Bi3AsSe6 [R3m] was studied in HISS, where its theoretical band gap equals 0.7 eV. Mg2PbS3 [No. 164] ((0001) in-plane biaxial strain of +2%, no out-of-plane cell relaxation) was studied in M05, where its theoretical band gap equals 2.7 eV. Within r²SCAN, Ni2AgCuIn2 [No. 156] is found to have a theoretical band gap of 0.0 eV. BeZnSe2 [No. 166] was studied in HISS (remark: doubtful), where its theoretical band gap equals 0.5 eV. Within HSE06, NaNbS3 [No. 148] is found to have a theoretical band gap of 2.1 eV. ZnCl2 [No. 122] was studied in SCAN, where its theoretical band gap equals 4.6 eV. Mg3Cd2ZnSe6 [No. 156] was studied in HISS, where its theoretical band gap equals 2.5 eV. VW [No. 166] (4/4 SL) was studied in HSE06, where its theoretical band gap equals 0.0 eV. Within PBEsol, rock salt AlN (at 5 gigapascals) is found to have a theoretical band gap of 4.6 eV. In the lab, AlN (adamantine, P63mc) at ambient pressure shows a band gap of 6.2 eV (300 K). Within HSE06, Zr3RhAl3Ge2 [No. 189] is found to have a theoretical band gap of 0.0 eV. Within rev-vdW-DF2, VSn2S2Se4 [No. 156] is found to have a theoretical band gap of 0.0 eV. Within HISS, Cd4Hg2S3Te3 [No. 8] is found to have a theoretical band gap of 0.9 eV. In6NP2As3 [P3m1] (-2% biaxial strain in the (0001) plane) was studied in r²SCAN, where its theoretical band gap equals 0.0 eV. Within B1WC, ordered BeSe0.25S0.75 [No. 38] is found to have a theoretical band gap of 3.9 eV. CrTaAs2 [No. 164] was studied in HSEsol, where its theoretical band gap equals 0.0 eV. TlCdRhCl6 [No. 149] (ε_biax = -0.5% in the (10-10) plane) was studied in GW (G₀W₀@PBEsol), where its theoretical band gap equals 3.2 eV. ordered In0.4Ga0.4Al0.2As [No. 119] (ε_biax = -0.8% in the (001) plane) was studied in HSE06, where its theoretical band gap equals 1.1 eV. Within HSE06, Ti3Cu4 [No. 139] (uniaxial [001] strain of -1%) is found to have a theoretical band gap of 0.0 eV. Within OFR2, LiY2AuO2Te2 [No. 115] (uniaxially strained by +2.4% along [100], zero transverse strain) is found to have a theoretical band gap of 0.7 eV. Within r²SCAN, Mg3N2 [No. 194] (ε_biax = -1.5% in the (0001) plane) is found to have a theoretical band gap of 2.0 eV. Experimentally, unstrained Mg3N2 (Ia-3) has a band gap of 2.8 eV. Li2ZnCl2Br2 [Cmmm] was studied in LDA, where its theoretical band gap equals 3.0 eV. K2NaInI4 [No. 10] was studied in LDA, where its theoretical band gap equals 2.6 eV. Within optB88-vdW, TeBr3 [No. 8] (at 1 gigapascals) is found to have a theoretical band gap of 1.6 eV. CrGa2Se4 [P-3m1] (on the lattice of CrGa2S4) was studied in rVV10, where its theoretical band gap equals 0.0 eV. Within HSE12, Co2Zn2Ge [No. 164] is found to have a theoretical band gap of 0.0 eV. Ti3PtSe8 [No. 164] (using the Hf3PtSe8 cell parameters) was studied in HSE06+D3(BJ) (remark: doubtful: the gap is so narrow that the bands may be crossed or inverted), where its theoretical band gap equals 0.1 eV. Ba2IrCu [No. 160] (at 0.5 gigapascals) was studied in HSE03+SOC, where its theoretical band gap equals 0.0 eV. Within HSE12+SOC, LuTi2Ga4 [No. 139] (uniaxial [001] strain of +1.2%) is found to have a theoretical band gap of 0.0 eV. Zr2Ir3Cd2 [R-3m] (+2.4% uniaxial strain along [1-100]) was studied in HSE06, where its theoretical band gap equals 0.0 eV. ordered PbSnS1.5Se0.5 [No. 166] was studied in optPBE-vdW (remark: doubtful: the gap is so narrow that the bands may be crossed or inverted), where its theoretical band gap equals 0.1 eV. Within PBE0, In3AlN3P [No. 156] (remark: doubtful: the run may have ended in a false, metastable or unconverged electronic or spin state) is found to have a theoretical band gap of 0.2 eV. Within HSE06, ordered Sn2.5Ge0.5C2 [No. 119] is found to have a theoretical band gap of 0.0 eV.